First-principles data

BaCaIr2Ge6 in Amm2, at 9 GPa | r2SCAN+SOC | density of electronic states g(E) within roughly 0.2 eV on either side of the Fermi level: 0.344 states/eV per atom
YHf2B6 in P6/mmm | LDA | density of electronic states g(E) within roughly 0.2 eV on either side of the Fermi level: 0.152 states/eV per atom
HfTiMoNi in P4mm | rSCAN | density of electronic states g(E) within roughly 0.2 eV on either side of the Fermi level: 0.827 states/eV per atom | mean carrier speed at the Fermi energy: 3.523 10⁵ m/s
BaReN3 in Cmcm | MS-PBEl | density of electronic states g(E) within roughly 0.2 eV on either side of the Fermi level: 0.332 states/eV per atom
Mg2Zr2Ga in I4/mmm | r2SCAN+rVV10+SOC | density of electronic states g(E) within roughly 0.2 eV on either side of the Fermi level: 0.600 states/eV per atom
PtMn in Pm-3m, on the lattice of NiMn | r2SCAN+SOC | density of electronic states g(E) within roughly 0.2 eV on either side of the Fermi level: 0.427 states/eV per atom | maximum local spin moment: 3.877 Bohr magnetons | maximum on-site orbital magnetic moment (absolute value): 0.067 Bohr magnetons [measured: unstrained PtMn (P4/mmm): ordered moment 4.3 μB (powder, for Mn, 295 K, neutron diffraction)]
Pd2InCu3 in P4/mmm, on the lattice of Pd2AgCu3 | r2SCAN+SOC | density of electronic states g(E) within roughly 0.2 eV on either side of the Fermi level: 0.312 states/eV per atom
ZnRh3 in P-6m2 | HSE06 | density of electronic states g(E) within roughly 0.2 eV on either side of the Fermi level: 0.638 states/eV per atom | mean carrier speed at the Fermi energy: 5.201 10⁵ m/s
TaNbMoP3 in R3 | r2SCAN | density of electronic states g(E) within roughly 0.2 eV on either side of the Fermi level: 0.423 states/eV per atom
Sc2ZnIn in P4/mmm, +4.5% shear strain between [100] and [001] | r2SCAN+SOC | density of electronic states g(E) within roughly 0.2 eV on either side of the Fermi level: 0.679 states/eV per atom | mean carrier speed at the Fermi energy: 3.143 10⁵ m/s | ΔE vs. the undeformed cell: 9.543 meV atom⁻¹ | shear component of the stress tensor: 3.322 GPa
ScCuSn in P6_3mc, on the lattice of ScPtSn | LDA | density of electronic states g(E) within roughly 0.2 eV on either side of the Fermi level: 0.213 states/eV per atom
W4Mo in Fmmm | BLYP | density of electronic states g(E) within roughly 0.2 eV on either side of the Fermi level: 0.536 states/eV per atom
InAl2NAs2 in Immm | HSE06 | density of electronic states g(E) within roughly 0.2 eV on either side of the Fermi level: 0.200 states/eV per atom
ScZrInGa in P4mm | AM05+SOC | density of electronic states g(E) within roughly 0.2 eV on either side of the Fermi level: 1.000 states/eV per atom
Ba2NiCu in Amm2, on the lattice of Ba2PtCu | PBEsol | density of electronic states g(E) within roughly 0.2 eV on either side of the Fermi level: 0.802 states/eV per atom | mean carrier speed at the Fermi energy: 3.267 10⁵ m/s | Drude plasma energy ħω_p averaged over directions: 3.208 eV | ρ × λ (directional average): 20.02 10⁻¹⁶ Ω m²
W3Ni2 in C2/m | LDA | density of electronic states g(E) within roughly 0.2 eV on either side of the Fermi level: 0.505 states/eV per atom
WTi4C5 in I4/m | SCAN | density of electronic states g(E) within roughly 0.2 eV on either side of the Fermi level: 0.263 states/eV per atom
Ge2Si3C3 in Pm | LDA | density of electronic states g(E) within roughly 0.2 eV on either side of the Fermi level: 0.159 states/eV per atom
Sr2YScNi4Zn2 in C222, on the lattice of Sr2YScPt4Zn2 | r2SCAN | density of electronic states g(E) within roughly 0.2 eV on either side of the Fermi level: 0.624 states/eV per atom
NbIr5 in Cmmm | LDA | density of electronic states g(E) within roughly 0.2 eV on either side of the Fermi level: 0.629 states/eV per atom
SnGe2C5 in R3m | SCAN+rVV10 | density of electronic states g(E) within roughly 0.2 eV on either side of the Fermi level: 0.070 states/eV per atom
V5Al in Cmmm | r2SCAN+D3(BJ)-ATM | density of electronic states g(E) within roughly 0.2 eV on either side of the Fermi level: 0.877 states/eV per atom
CaPdAuGa2 in I-4m2 | HSE06 | density of electronic states g(E) within roughly 0.2 eV on either side of the Fermi level: 0.350 states/eV per atom
MoB4 in P6_3/mmc | TM | density of electronic states g(E) within roughly 0.2 eV on either side of the Fermi level: 0.132 states/eV per atom